We ran PET-OMAD-S (machine-learned potential) on ReGa2 (P63/mmc) and found that its volume per atom is 15.9 Å³/atom. When Mg2GeO4 (P-3m1) (+0.5% isotropic strain within the (0001) plane) is calculated with MACE-MPA-0 (machine-learned potential), the volume per atom is 11.5 Å³/atom. In the lab, unstrained Mg2GeO4 (Fd-3m) shows a volume of 10.01 Å³/atom (diffraction). When La2NiAlO6 (P4/mmm) is calculated with PBE (remark: doubtful: it includes the strain energy of another functional's geometry), the formation enthalpy is -2.85 eV/atom. When AuHO (Aem2) (-0.8% biaxial strain in the (100) plane) is calculated with r²SCAN+D3(BJ), the volume per atom is 12.2 Å³/atom.